First-principles data

DFT (r2SCAN) gives Rh4Np3Ge4 [#71] a maximum on-site magnetic moment of 3.62 Bohr magnetons, a Js of 0.00 T, a Fermi-level spin polarization magnitude of 0.0 % and a magnetic energy difference ΔE = E_other − EFM (lowest-energy other order) of -101 meV per magnetic atom.
r²SCAN+U predicts that Mn5Pb2Sr3O15 [#148] has a maximum on-site magnetic moment of 2.65 Bohr magnetons and a Js of 0.00 T.
DFT (r2SCAN) gives Co5Pd [P4/nmm] (remark: the magnetic order is undecided) a maximum on-site magnetic moment of 2.13 Bohr magnetons, a Js of 1.66 T, a Fermi-level spin polarization magnitude of 71 % and a magnetic energy difference ΔE = E_other − EFM (lowest-energy other order) of 3 meV per magnetic atom.
DFT (PBE) gives SnRu2Np2 [#127] a maximum on-site magnetic moment of 2.94 Bohr magnetons, a Js of 0.66 T, a Fermi-level spin polarization magnitude of 75 % and a magnetic energy difference ΔE = E_other − EFM (lowest-energy other order) of 15 meV per magnetic atom.
r²SCAN+rVV10 predicts that TiCl3 [#12] has a maximum on-site magnetic moment of 0.82 Bohr magnetons and a Js of 0.13 T.
r²SCAN+U predicts that MnCrVO6 [P-1] has a maximum on-site magnetic moment of 2.70 Bohr magnetons, a Js of 0.00 T and a magnetic energy difference ΔE = E_other − EFM (lowest-energy other order) of -1.3 meV per magnetic atom.
r²SCAN+rVV10 gives CrInSe3 [#160] (remark: the magnetic order is undecided) a maximum on-site magnetic moment of 3.03 Bohr magnetons, a Js of 0.31 T, a Fermi-level spin polarization magnitude of 100 % and a magnetic energy difference ΔE = E_other − EFM (lowest-energy other order) of 0.3 meV per magnetic atom.
DFT (r2SCAN) predicts that Mn4Ni3LaO12 [#204] has a maximum on-site magnetic moment of 2.73 Bohr magnetons, a Js of 0.42 T, a Fermi-level spin polarization magnitude of 100 % and a magnetic energy difference ΔE = E_other − EFM (lowest-energy other order) of -46 meV per magnetic atom.
DFT (r2SCAN) gives Cu2SmO4 [#15] (remark: 4f moments left out) a maximum on-site magnetic moment of 0.56 Bohr magnetons, a Js of 0.00 T and a magnetic energy difference ΔE = E_other − EFM (lowest-energy other order) of -2 meV per magnetic atom.
PBE+U gives CdMnV2O6 [P21/m] a maximum on-site magnetic moment of 4.08 Bohr magnetons, a Js of 0.51 T and a magnetic energy difference ΔE = E_other − EFM (lowest-energy other order) of 4 meV per magnetic atom.
r²SCAN+rVV10 predicts that Fe2ZnO2F4 [#12] has a maximum on-site magnetic moment of 3.81 Bohr magnetons, a Js of 0.59 T and a magnetic energy difference ΔE = E_other − EFM (lowest-energy other order) of -208 meV per magnetic atom.
DFT (r2SCAN) predicts that Fe2NaO4 [#8] has a maximum on-site magnetic moment of 3.68 Bohr magnetons, a Js of 0.00 T and a magnetic energy difference ΔE = E_other − EFM (lowest-energy other order) of -172 meV per magnetic atom.
DFT (r2SCAN) predicts that IrLuLaO6 [#149] has a maximum on-site magnetic moment of 1.14 Bohr magnetons and a Js of 0.00 T.
DFT (r2SCAN) gives Ag2Cs4F13 [#65] a maximum on-site magnetic moment of 0.86 Bohr magnetons and a Js of 0.09 T.
r²SCAN+U predicts that FeCa4O5 [#166] has a maximum on-site magnetic moment of 3.54 Bohr magnetons, a Js of 0.00 T and a magnetic energy difference ΔE = E_other − EFM (lowest-energy other order) of -13 meV per magnetic atom.
Experiment gives SrMnSb2 (Pnma) an ordered moment of 4 μB (orthorhombic Pnma, single crystal, for Mn, 80 K, single-crystal neutron diffraction). DFT (PBE) predicts that SrMnSb2 [Pnma] has a maximum on-site magnetic moment of 3.72 Bohr magnetons, a Js of 0.00 T, a Fermi-level spin polarization magnitude of 0.0 % and a magnetic energy difference ΔE = E_other − EFM (lowest-energy other order) of -333 meV per magnetic atom.
DFT (r2SCAN) predicts that Cs2BiF6 [Fm-3m] has a maximum on-site magnetic moment of 0.14 Bohr magnetons.
DFT (r2SCAN) gives Cu2As2O7 [#15] a maximum on-site magnetic moment of 0.70 Bohr magnetons, a Js of 0.00 T and a magnetic energy difference ΔE = E_other − EFM (lowest-energy other order) of -27 meV per magnetic atom.
r²SCAN+U+rVV10 predicts that Fe2PdCl8 [C2/m] has a maximum on-site magnetic moment of 3.84 Bohr magnetons, a Js of 0.00 T and a magnetic energy difference ΔE = E_other − EFM (lowest-energy other order) of -7 meV per magnetic atom.
DFT (r2SCAN) gives PbVO3 [P4/nmm] (remark: the magnetic order is undecided) a maximum on-site magnetic moment of 0.70 Bohr magnetons, a Js of 0.00 T, a Fermi-level spin polarization magnitude of 0.0 % and a magnetic energy difference ΔE = E_other − EFM (lowest-energy other order) of -3 meV per magnetic atom.
In experiments on Fe3Sr2O3S2 (Pbam), the ordered moment is 3.6 μB (for Fe, 2 K, neutron powder diffraction). DFT (r2SCAN) gives Fe3Sr2O3S2 [#55] a maximum on-site magnetic moment of 3.20 Bohr magnetons, a Js of 0.00 T and a magnetic energy difference ΔE = E_other − EFM (lowest-energy other order) of -60 meV per magnetic atom.
DFT (r2SCAN) predicts that NbTiF8 [#65] has a maximum on-site magnetic moment of 0.33 Bohr magnetons, a Js of 0.00 T and a magnetic energy difference ΔE = E_other − EFM (lowest-energy other order) of -20 meV per magnetic atom.
r²SCAN+rVV10 gives Sr3Fe2O5(OH)4 [P1] a maximum on-site magnetic moment of 3.57 Bohr magnetons, a Js of 0.00 T and a magnetic energy difference ΔE = E_other − EFM (lowest-energy other order) of -5 meV per magnetic atom.
DFT (r2SCAN) gives Al2PtEu [#63] a maximum on-site magnetic moment of 6.77 Bohr magnetons, a Js of 0.00 T, a Fermi-level spin polarization magnitude of 0.0 % and a magnetic energy difference ΔE = E_other − EFM (lowest-energy other order) of -4 meV per magnetic atom.
DFT (r2SCAN) predicts that Cu4K3F13 [#139] has a maximum on-site magnetic moment of 1.01 Bohr magnetons, a Js of 0.00 T, a Fermi-level spin polarization magnitude of 0.0 % and a magnetic energy difference ΔE = E_other − EFM (lowest-energy other order) of -31 meV per magnetic atom.
DFT (r2SCAN) gives Co3Np2Si [#194] a maximum on-site magnetic moment of 2.63 Bohr magnetons, a Js of 0.00 T, a Fermi-level spin polarization magnitude of 0.0 % and a magnetic energy difference ΔE = E_other − EFM (lowest-energy other order) of -39 meV per magnetic atom.
r²SCAN+U gives SrNdCrO4 [I4mm] (remark: 4f moments left out) a maximum on-site magnetic moment of 2.32 Bohr magnetons, a Js of 0.00 T and a magnetic energy difference ΔE = E_other − EFM (lowest-energy other order) of -82 meV per magnetic atom.
Measurements on AlMnAu2 (Fm-3m) find a saturation magnetisation of 0.406 T (0 K). DFT (r2SCAN) predicts that AlMnAu2 [#51] has a maximum on-site magnetic moment of 4.18 Bohr magnetons, a Js of 0.00 T, a Fermi-level spin polarization magnitude of 0.0 % and a magnetic energy difference ΔE = E_other − EFM (lowest-energy other order) of -11 meV per magnetic atom.
r²SCAN+U predicts that VCs3Cl2F4 [#123] has a maximum on-site magnetic moment of 1.50 Bohr magnetons, a Js of 0.00 T and a magnetic energy difference ΔE = E_other − EFM (lowest-energy other order) of -17 meV per magnetic atom.
DFT (r2SCAN) gives FeCo2LiS4 [#7] a maximum on-site magnetic moment of 3.44 Bohr magnetons and a Js of 0.08 T.
DFT (PBE) predicts that U4Zn7Ga6 [Im-3m] has a maximum on-site magnetic moment of 2.26 Bohr magnetons, a Js of 0.00 T, a Fermi-level spin polarization magnitude of 0.0 % and a magnetic energy difference ΔE = E_other − EFM (lowest-energy other order) of -79.9 meV per magnetic atom.
r²SCAN+rVV10 predicts that Tl2CuPdCl6 [P21/m] (remark: the magnetic order is undecided) has a maximum on-site magnetic moment of 0.57 Bohr magnetons, a Js of 0.05 T and a magnetic energy difference ΔE = E_other − EFM (lowest-energy other order) of 0.0 meV per magnetic atom.